Ba<sub>4</sub>AsSe<sub>2</sub>Br (space group P2/m) | DSH | computed lowest direct bandgap 1.565 eV
Ga<sub>5</sub>Al<sub>2</sub>As<sub>4</sub>Sb<sub>3</sub> (space group R3m), -0.5% biaxial strain in the (10-10) plane | HSE06 | computed lowest direct bandgap 0.293 eV | ΔE vs. the undeformed cell 0.580 meV/atom | mean in-plane stress σ<sub>∥</sub> (positive = tensile) -0.719 GPa
CsRb<sub>3</sub>K<sub>2</sub>Tl<sub>2</sub>Te<sub>4</sub> (space group Pm) | HSE06 | computed lowest direct bandgap 2.272 eV
PbS2 (space group R-3m), on the lattice of SnS2 | HSE06+D3(BJ) | computed lowest direct bandgap 0.889 eV
TeSnO4 (space group P213) | r2SCAN+rVV10 | computed lowest direct bandgap 2.210 eV
ScIn<sub>3</sub>AlN<sub>5</sub> (space group R3m), +1% uniaxial strain along [1-100] | rev-vdW-DF2 | computed lowest direct bandgap 0.515 eV
HfSiC<sub>2</sub> (space group P3m1) | mBJ | computed lowest direct bandgap 2.074 eV
tetradymite-type Sb<sub>2</sub>SeTe<sub>2</sub>, +2.25% shear strain between [1-100] and [0001] | evGW0@r2SCAN | computed lowest direct bandgap 0.309 eV [measured: unstrained Sb2SeTe2 (R-3m): band gap 0.34 eV (296 K, optical transmission)]
Ga<sub>2</sub>AlBN<sub>4</sub> (space group P-42m), +1.5% shear strain between [100] and [001] | HSE06 | computed lowest direct bandgap 4.263 eV
ScInN<sub>2</sub> (space group Pmmn) | TASK | computed lowest direct bandgap 2.870 eV
MgTe (space group F-43m), +1% uniaxial strain along [001] | GW (G₀W₀@r2SCAN) | computed lowest direct bandgap 3.990 eV [measured: unstrained MgTe (F-43m): band gap 3.5 eV (quoted in the Experimental column of Table 1)]
BaIn<sub>2</sub>O<sub>4</sub> (space group Fd-3m) | HSE06 | computed lowest direct bandgap 3.237 eV [measured: BaIn2O4 (monoclinic, P21/c): band gap 2.8 eV (powder, diffuse reflectance)]
Cs<sub>2</sub>MgH<sub>4</sub> (space group I4/mmm), -0.8% uniaxial strain along [100] | DD-RSH-CAM | computed lowest direct bandgap 5.471 eV
cubic barium stannate | GLLB-SC | computed lowest direct bandgap 3.320 eV [measured: smallest direct gap 3.57 eV (cubic perovskite, single crystal, 300 K, STEM-EELS)]
Rb<sub>2</sub>GeF<sub>4</sub>Br<sub>2</sub> (space group I4/mmm), +2.25% biaxial strain in the (100) plane, other dimensions held | GGA-PBEsol | computed lowest direct bandgap 3.894 eV
Rb<sub>2</sub>K<sub>2</sub>SeS (space group Pmn2<sub>1</sub>), -0.5% biaxial strain in the (010) plane | r²SCAN | computed lowest direct bandgap 2.682 eV
Rb2KTcO4 (space group I-4), at 5 GPa | r2SCAN0 | computed lowest direct bandgap 3.710 eV
HfSn<sub>2</sub>O<sub>6</sub> (space group P-31m) | LC-ωPBE | computed lowest direct bandgap 10.66 eV
Li2AgBiI6 (space group R3) | optB88-vdW | computed lowest direct bandgap 2.533 eV
Na<sub>2</sub>ZnSnSeTe<sub>3</sub> (space group Cm) | r²SCAN | computed lowest direct bandgap 0.601 eV
hexagonal magnesium boron nitride | SCAN0 | computed lowest direct bandgap 3.492 eV
K<sub>2</sub>HfCl<sub>2</sub>I<sub>4</sub> (space group C2/m) | GW (G₀W₀@r2SCAN) | computed lowest direct bandgap 4.341 eV
Sr<sub>3</sub>Sc<sub>2</sub>O<sub>6</sub> (space group I4/mmm) | revTPSS | computed lowest direct bandgap 2.569 eV
lead sesquioxide (space group P2<sub>1</sub>/c), +1% uniaxial strain along [100] | DD-RSH-CAM | computed lowest direct bandgap 2.593 eV
MgZn<sub>4</sub>STe<sub>4</sub> (space group I-4) | r²SCAN | computed lowest direct bandgap 2.016 eV
LuTlTe<sub>2</sub> (space group R-3m) | PBE0@PBE | computed lowest direct bandgap 2.593 eV
Zn<sub>2</sub>Si<sub>2</sub>PAs<sub>3</sub> (space group C2), +3% biaxial strain in the (001) plane, other dimensions held | HSE06 | computed lowest direct bandgap 1.847 eV
Mg<sub>2</sub>CdZn<sub>3</sub>O<sub>6</sub> (space group P3m1), +0.8% biaxial strain in the (10-10) plane | DD-r2SCANH | computed lowest direct bandgap 3.901 eV
B<sub>4</sub>PAsSb<sub>2</sub> (space group R3m), -0.5% uniaxial strain along [11-20] | LDA | computed lowest direct bandgap 1.323 eV
Al<sub>2</sub>PSb (space group P3m1) | GLLB-SC | computed lowest direct bandgap 1.121 eV
AlSiCN (space group P3m1), -2.4% biaxial strain in the (0001) plane | LDA | computed lowest direct bandgap 4.431 eV
scandium(III) sulfide (space group R-3c), +1.6% biaxial strain in the (11-20) plane | WC | computed lowest direct bandgap 1.602 eV [measured: unstrained Sc2S3 (Fddd): band gap 2.8 eV]